Computed values

According to HSE06@PBE, monoclinic K6TaNbSe16 [C2] has a theoretical Eg of 1.60 eV.

At the GW (G0W0@PBE) level, α-quartz silicon dioxide shows a theoretical direct gap Eg,dir of 9.067 eV. In the lab, SiO2 (P42/mnm) shows an optical gap of 8.75 eV (single crystal, 290 K, optical absorption threshold).

At the PBEsol level, rhombohedral yttrium orthoaluminate (YAlO3) [R32] (under an applied pressure of 4 GPa) shows a lowest q = 0 optical phonon frequency ν_opt (minus sign if imaginary) of 121.9 1/cm, a relative permittivity εr (electronic contribution, averaged over directions) of 3.964, an isotropically averaged refractive index n(λ → ∞) of 1.991 and a birefringence (ne − no) of -0.084. In the lab, YAlO3 (Pnma) at ambient pressure shows a size of the birefringence of 0.017 (single crystal, at 589 nm). In the lab, YAlO3 (orthorhombic distorted perovskite (Pbnm), Pnma) at ambient pressure shows an electronic permittivity of 3.7 (single crystal, along c, 300 K, spectroscopic ellipsometry). In the lab, YAlO3 (orthorhombic, Pnma) at ambient pressure shows a refractive index of 1.938 (single crystal, at 589 nm, birefringent).

According to PBE, 2H-gallium(III) phosphide (+3% isotropic strain within the (0001) plane) has an out-of-plane strain ε⊥ for the (0001) orientation of -0.946 %.

At the PBEsol level, ScRuFe2O6 [R3] (+2.25% shear strain between [0001] and [11-20]) shows a max. atomic spin moment ms of 3.504 μ_B, a strain energy of 0.583 meV/atom and a shear stress τ of 0.835 GPa.

According to PBE0@PBE, rhombohedral cadmium metastannate (CdSnO3) [R32] (+3% biaxial strain in (11-20), no Poisson relaxation) has a theoretical Eg of 2.31 eV. In experiments on unstrained CdSnO3 (Pnma), the band gap is 3.0 eV (powder).

According to optB88-vdW, rhombohedral Ti2Pt2GeSi [R3m] (+2% isotropic strain within the (11-20) plane) has a theoretical direct gap Eg,dir of 1.152 eV.

According to WC, WMo2N3 [Cmc21] (at 10 GPa) has an average DOS within approximately ±0.4 eV of the Fermi level of 0.453 states/eV per atom.

At the r²SCAN level, hexagonal zinc(II) oxide (ZnO) [P6_3/mmc] shows a theoretical Eg of 1.06 eV. Experiment gives ZnO (phase not stated) a band gap of 3.2 eV (probably optical gap).

According to r²SCAN, hexagonal MoSb [P-6m2] has a lowest q = 0 optical phonon frequency ν_opt (minus sign if imaginary) of 236.4 1/cm.

At the PBEsol level, orthorhombic HfZrTi2O8 [Pmm2] (uniaxial strain ∥ [001]: +2.4%) shows a V/N of 12.8 Å3/atom.

According to PBE, cubic Cs2MoHgF6 [Fm-3m] has a V/N of 25.2 Å3/atom.

According to PBEsol, wurtzite beryllia ([0001]–[11-20] shear strain: +2.25%) has a theoretical Eg of 7.41 eV. When unstrained BeO (wurtzite, P63mc) is measured, the band gap is 10.6 eV.

According to PBE, rhombohedral MnCoPt4Al2 [R-3m] has a magnetic moment per atom of 0.73 μB per atom.

According to MACE-MPA-0 (machine-learned potential), tetragonal SbO2Br [P4/mmm] has a polycrystalline shear modulus in the Voigt-Reuss-Hill approximation of 47.80 GPa, a Hill-averaged Young's modulus of 118.5 GPa, a second-order elastic constant C11 of 291.0 GPa, a second-order elastic constant C12 of 1.35 GPa, a second-order elastic constant C13 of 11.03 GPa and a second-order elastic constant C33 of 113.6 GPa.

At the HSE06@PBE level, orthorhombic HgMg3S2Se2 [Cmm2] shows a theoretical direct gap Eg,dir of 2.485 eV.

According to r²SCAN, cubic boron nitride (BN) [F-43m] (-1.6% isotropic strain within the (001) plane) has a theoretical Eg of 4.82 eV. In the lab, unstrained BN (cubic, F-43m) shows a band gap of 6.0 eV (uncertainty 0.5 eV, X-ray emission spectra).

According to vdW-DF-cx, orthorhombic Ga3AlB2N6 [Amm2] (under an applied pressure of 2 GPa) has a CBM effective mass of 0.32 mₑ.

According to PBEsol, orthorhombic Ru2Rh [Cmcm] has an average DOS within approximately ±0.2 eV of the Fermi level of 0.818 states/eV per atom.

According to LDA, tetragonal La2Ni2In [P4/mbm] ([110]–[001] shear strain: +1.5%) has an average DOS within approximately ±0.2 eV of the Fermi level of 0.695 states/eV per atom.

At the PET-MAD-S 1.6 (machine-learned potential) level, trigonal Mg2Cu4S3Se3 [P3m1] shows a polycrystalline shear modulus in the Voigt-Reuss-Hill approximation of 17.73 GPa, a Hill-averaged Young's modulus of 48.87 GPa, a second-order elastic constant C11 of 95.40 GPa, a second-order elastic constant C12 of 53.79 GPa, a second-order elastic constant C13 of 47.60 GPa and a second-order elastic constant C33 of 111.9 GPa.

According to PBEsol, BaSrZr2O6 [I-42m] has a V/N of 14.2 Å3/atom.

At the PET-OMat-S (machine-learned potential) level, tetragonal CoRhAl2 [P4/mmm] shows a V/N of 12.6 Å3/atom.

At the LDA level, monoclinic PbGe3Se4 [Pm] (+3% isotropic strain within the (001) plane) (remark: doubtful) shows a CBM effective mass of 0.30 mₑ.